Simulation summary

At the HSE06 level, monoclinic RbCaVO4 in P21/m shows a calculated energy band gap of 5.7 eV.
At the an optimally tuned hybrid with spin-orbit coupling level, triclinic ReTeSe in P-1 shows a calculated energy band gap of 1.3 eV.
At the HSE06+D3 level, orthorhombic Cd(NO3)(OH)·H2O in Pbca shows a calculated energy band gap of 5.3 eV.
At the r²SCAN+rVV10 level, monoclinic Zr5N2 in C2/c shows a calculated energy band gap of 0.0 eV.
When BaCu2SnSe4 (Ama2) is measured, the band gap is 1.8 eV. According to DD-r²SCANH with spin-orbit coupling, orthorhombic BaCu2SnSe4 in Ama2 has a calculated energy band gap of 1.5 eV.
At the DD-r²SCANH with spin-orbit coupling level, orthorhombic SrTi2O5 in Cmcm shows a calculated energy band gap of 4.4 eV.
At the HSE06 level, rhombohedral Sr3SO6 in R-3 shows a calculated energy band gap of 5.7 eV.
At the r²SCAN0 level, triclinic Ba7HgAl16O32 in P1 shows a calculated energy band gap of 5.3 eV.
According to HSE06, rhombohedral CaTi(BO3)2 in R-3 has a calculated energy band gap of 4.9 eV.
Experimentally, Si (Fd-3m) has a band gap of 1.12 eV (diamond structure). According to HSE06, diamond cubic Si in Fd-3m has a calculated energy band gap of 1.1 eV.
At the HSE06 level, orthorhombic Sr3CuAu2 in Pnma shows a calculated energy band gap of 0.0 eV.
According to HSE06, monoclinic TeSO4 in Cc has a calculated energy band gap of 4.2 eV.
According to r2SCAN, monoclinic ordered Sc0.125In0.875N in Cm has a calculated energy band gap of 0.7 eV.
At the HSE06 level, monoclinic OsSbTe in P21/c shows a calculated energy band gap of 1.4 eV.
At the r2SCAN level, Y3Fe5Al19 in Cmcm shows a calculated energy band gap of 0.0 eV.
Experiment gives Cu2ZnGeSe2S2 (alloy, I-4) a band gap of 1.69 eV (film, external quantum efficiency edge). According to HSE06, orthorhombic Cu2ZnGeSe2S2 in Pmn21 has a calculated energy band gap of 1.5 eV.
Measurements on InBO3 (R-3c) find a band gap of 5.4 eV (powder). At the DD-r²SCANH with spin-orbit coupling level, calcite-type InBO3 shows a calculated energy band gap of 6.3 eV.
According to HSE06, triclinic KNaMg3O4 in P-1 has a calculated energy band gap of 4.3 eV.
According to HSE06, monoclinic ordered Tl3Te1.5S0.5 in P21/c has a calculated energy band gap of 0.5 eV.
According to r²SCAN+U, tetragonal GaV2O4 in I41/amd has a calculated energy band gap of 0.0 eV.
At the r2SCAN level, orthorhombic ZrCrGe2 in Pbam shows a calculated energy band gap of 0.0 eV.
At the r2SCAN level, tetragonal Zn2GaVN4 in I-4 shows a calculated energy band gap of 1.9 eV.
According to r2SCAN, tetragonal LaPt5Ge2 in I4/mmm has a calculated energy band gap of 0.0 eV.
At the HSE06 level, trigonal SrCa2O3 in P-3m1 shows a calculated energy band gap of 5.0 eV.
According to HSE06, MgSb2Se4 in Cmc21 has a calculated energy band gap of 1.6 eV.
According to HSE06, rhombohedral Ra3Lu4O9 in R-3 has a calculated energy band gap of 4.6 eV.
At the GW (G0W0 from r²SCAN) level, monoclinic Li2C2O4 in P21/c shows a calculated energy band gap of 7.2 eV.
According to PBEsol, trirutile Ta2VO6 has a calculated energy band gap of 0.2 eV.
As measured, MoSe2 (P63/mmc) has a band gap of 1.14 eV (2H, single crystal, 300 K, photoluminescence). According to HSE06, 2H-MoSe2 in P63/mmc has a calculated energy band gap of 1.4 eV.
At the r2SCAN level, orthorhombic K4BaTa6Si4O26 in Amm2 shows a calculated energy band gap of 3.6 eV.
According to HSE06, triclinic IrP3O9 in P-1 has a calculated energy band gap of 4.2 eV.
At the r2SCAN level, orthorhombic Zn2Ga2O5 in Pbca shows a calculated energy band gap of 1.8 eV.